Calculations on tetragonal BaMgAl3 [I-4m2, #119] (+1% strain applied along the [100] axis) with optB88-vdW yield a mean atomic volume of 25.7 Å³/atom. With r2SCAN+D3(BJ), we obtain for YTiBr2Cl4 [P1] a mean atomic volume of 28.6 Å³/atom. With HSE, we obtain for tetragonal SrZn2P2 [I4/mmm, #139] a mean atomic volume of 20.2 Å³/atom. With PET-MAD-S 1.6 (machine-learned potential), we obtain for Y3CdAl3Ge2 [P-62m] a mean atomic volume of 20.9 Å³/atom. With PET-MAD-S 1.6 (machine-learned potential), we obtain for orthorhombic Zr2CN [Pmmn, #59] a mean atomic volume of 12.6 Å³/atom. Calculations on LaCoP [I41md] (+0.8% biaxial strain in the (001) plane) with BEEF-vdW yield a mean atomic volume of 19.2 Å³/atom. With GGA-PBEsol, we obtain for hexagonal KLiS [P63/mmc, #194] a mean atomic volume of 22.2 Å³/atom. Calculations on Zr2Co2Ag [Immm] with r²SCAN yield a mean atomic volume of 16.6 Å³/atom. Calculations on trigonal TiTaCSe2 [P3m1, #156] with HSE06+D3(BJ) yield a mean atomic volume of 15.7 Å³/atom. Calculations on tetragonal LuNi2Si2 [I4/mmm, #139] with r²SCAN yield a mean atomic volume of 14.3 Å³/atom. With r²SCAN, we obtain for rhombohedral Zn2Ni3In [R-3m, #166] a mean atomic volume of 14.1 Å³/atom. Calculations on tetragonal Cr4Ru [I4/m, #87] (under biaxial strain of -2% in the (001) plane) with GGA-PBEsol yield a mean atomic volume of 11.4 Å³/atom. Calculations on monoclinic TaSi4C3Ge2 [Cm, #8] with GFN1-xTB (tight binding) (remark: doubtful: it relaxed to a cell whose proportions differ from the given one's by over 8%) yield a mean atomic volume of 14.7 Å³/atom. Calculations on ZnZr3 [Pmm2] with PET-OMat-S (machine-learned potential) yield a mean atomic volume of 21.1 Å³/atom. Calculations on cubic Hf3Te [Pm-3m, #221] with MACE-MPA-0 (machine-learned potential) yield a mean atomic volume of 21.3 Å³/atom. Calculations on cubic NbW [Fd-3m, #227] with PET-OMAD-S (machine-learned potential) yield a mean atomic volume of 16.5 Å³/atom. Calculations on tetragonal InAl2NP2 [I-4m2, #119] with r²SCAN yield a mean atomic volume of 17.8 Å³/atom. With HSE03, we obtain for tetragonal VRu2Zn [P4/mmm, #123] a mean atomic volume of 13.3 Å³/atom. With SevenNet-0 (machine-learned potential), we obtain for rhombohedral Zr2CO [R-3m, #166] (-0.5% strain applied along the [0001] axis) a mean atomic volume of 12.7 Å³/atom. With SevenNet-l3i5 (machine-learned potential), we obtain for VNbCN [I41md] a mean atomic volume of 10.2 Å³/atom. Calculations on orthorhombic Ca2RuNi2 [Immm, #71] with GGA-PBEsol yield a mean atomic volume of 18.1 Å³/atom. Calculations on monoclinic Ba2Cu2HfSe3S2 [C2/m, #12] with MACE-MPA-0 (machine-learned potential) yield a mean atomic volume of 24.7 Å³/atom. Calculations on orthorhombic WAl2 [Cmcm, #63] with GGA-PBEsol yield a mean atomic volume of 14.9 Å³/atom. Calculations on cubic Be3ZnSe4 [P-43m, #215] (at p = 2.5 GPa) with GFN1-xTB (tight binding) yield a mean atomic volume of 18.1 Å³/atom. Calculations on monoclinic Ba2Cu2HfSe4S [Cm, #8] with SOGGA yield a mean atomic volume of 23.1 Å³/atom. Calculations on tetragonal zircon BiVO4 [I41/amd] (+0.75% biaxial strain in the (001) plane) with LDA yield a mean atomic volume of 14.1 Å³/atom. Experiment gives unstrained BiVO4 (I41/amd) a volume of 14.63 Å³/atom (diffraction). Calculations on B19 TiAu with AM05 yield a mean atomic volume of 16.3 Å³/atom. When TiAu (Pm-3m) is measured, the volume is 17.23 Å³/atom (diffraction). Calculations on orthorhombic InAlPSb [Pmm2, #25] (at p = 0.5 GPa) with AM05 yield a mean atomic volume of 27.2 Å³/atom. With r²SCAN, we obtain for monoclinic PbCd3Se2S2 [C2, #5] a mean atomic volume of 28.9 Å³/atom. Calculations on zircon-type LuVO4 [I41/amd] with r²SCAN yield a mean atomic volume of 12.8 Å³/atom. In experiments on it, the volume is 12.80 Å³/atom (298 K, diffraction). With vdW-DF-C09, we obtain for Ga4TeSeS2 [Cm] (+1% biaxial strain in the (100) plane) a mean atomic volume of 25.0 Å³/atom. Calculations on tetragonal InGaB2N4 [I-42m, #121] (-1.6% strain applied along the [001] axis) with PET-OMat-S (machine-learned potential) yield a mean atomic volume of 9.3 Å³/atom.